Li (Im-3m), started as I-43d
functional: GGA-PBEsol
bulk modulus B: 14 GPa
expt.: bulk modulus 11.402 GPa (bcc, 298 K, annealed)

Au4 Sc1 (I4/m)
functional: PET-OMAD-S (machine-learned potential)
bulk modulus B: 142 GPa

Al2 Rh1 Ti1 (P4/mmm)
functional: MACE-MPA-0 (machine-learned potential)
bulk modulus B: 156 GPa

ordered Cd0.5Hg0.5Te (P3m1)
functional: GGA-PBEsol
bulk modulus B: 42 GPa

C4 Si3 Ti1 (P-4m2)
functional: PET-OMat-S (machine-learned potential)
bulk modulus B: 189 GPa

gallium antimonide, at 2 GPa
functional: GGA-PBEsol
bulk modulus B: 62 GPa
expt.: GaSb (zincblende, F-43m) at ambient pressure: bulk modulus 56.3 GPa

Al3 As1 P2 (P3m1)
functional: PET-OMAD-S (machine-learned potential)
bulk modulus B: 78 GPa

C1 Nb1 Ta1 (P3m1), (1+1) SL
functional: PET-OMat-S (machine-learned potential)
bulk modulus B: 220 GPa

iridium
functional: AM05
bulk modulus B: 391 GPa
expt.: bulk modulus 370 GPa (polycrystal, 298 K)

Ga3 P2 Sb1 (I-4m2)
functional: GGA-PBEsol
bulk modulus B: 71 GPa

TaCoCuAl (P4mm)
functional: GGA-PBEsol
bulk modulus B: 188 GPa

ordered Sc0.75Ga0.25N (Cm)
functional: GGA-PBEsol
bulk modulus B: 157 GPa

fergusonite lanthanum niobate, at 8 GPa
functional: GGA-PBEsol
bulk modulus B: 171 GPa
expt.: LaNbO4 (C2/c): bulk modulus 111 GPa (high-pressure study to 3.3 GPa)

Cs2AgAsBr6 (Fm-3m)
functional: PET-OMAD-S (machine-learned potential)
bulk modulus B: 27 GPa

Hg2ZnTe3 (I-4m2)
functional: GGA-PBEsol
bulk modulus B: 44 GPa

Mo1 Ti1 (Pm-3m)
functional: PET-OMAD-S (machine-learned potential)
bulk modulus B: 161 GPa